First-principles data

| compound | symmetry | system | theory | remark | result | observed |
|---|---|---|---|---|---|---|
| cubic cesium lead trichloride | - | - | DFT (LDA) | - | a-axis length 5.522 Å | a = 5.605 Å (perovskite, high-temperature form, above 47 C) |
| wolframite-type magnesium molybdate | - | - | r²SCANh | - | calculated lowest direct bandgap 3.82 eV | MgMoO4 (C2/m): optical gap 4.97 eV (the energy at which the edge's Urbach tails converge, from 100 to 500 K, by optical absorption, on a single crystal) |
| CrF3 (chromium trifluoride) | R-3c | - | BLYP | - | formation energy from the elements -2.81 eV/atom | formation enthalpy -265 kcal/mol (298.15 K) |
| MoPt | Pmma | - | DFT-r2SCAN | - | E_coh 6.00 eV/atom | - |
| BiAgP2Se6 | R-3 | - | BEEF-vdW | - | a-axis length 6.823 Å; cell length c 43.332 Å | a = 6.644, c = 39.636 Å (powder X-ray diffraction) |
| YCsTe3O8 | R-3 | structure from r2SCAN relaxation | HISS | - | calculated energy gap 5.23 eV | - |
| W18O49 | P2/m | - | DFT-r2SCAN | - | E_coh 6.50 eV/atom | - |
| iodargyrite (silver(I) iodide) | - | - | DFT-r2SCAN | - | aggregate shear modulus 4.80 GPa; polycrystalline Young's modulus E 13.6 GPa; isotropic Poisson's ratio 0.421; elastic stiffness coefficient c11 35.2 GPa; elastic stiffness coefficient c12 26.1 GPa; elastic stiffness coefficient c33 39.6 GPa | shear modulus 4.39 GPa (wurtzite, 298 K, Hill average of measured single-crystal constants, ultrasonic pulse), Young's modulus 12 GPa (β), Poisson's ratio 0.413 (wurtzite, 298 K, Hill average of measured single-crystal constants, ultrasonic pulse), C11 29.3 GPa (wurtzite, 298 K), C12 21.3 GPa (β, single crystal, 298 K, constant electric field), C33 35.4 GPa (wurtzite, 298 K) |
| VMoO5 (vanadyl molybdate) | P4/n | using the Hubbard-U-corrected r2SCAN-rVV10 structure | CAM-B3LYP | - | calculated energy gap 6.55 eV | band gap 1.6 eV (photoacoustic spectroscopy) |
| WTe2 (tungsten telluride) | Pmn2_1 | - | r²SCAN+D3 | without LO-TO splitting | highest Γ-point phonon frequency 240 cm⁻¹ | - |
| marcasite-type osmium diantimonide | - | - | r²SCAN0 | - | calculated lowest direct bandgap 2.24 eV | - |
| FeOCl (ferric oxychloride) | Pmmn | - | BEEF-vdW | - | average volume per atom 17.5 Å³/atom | volume 16.47 Å³/atom (diffraction) |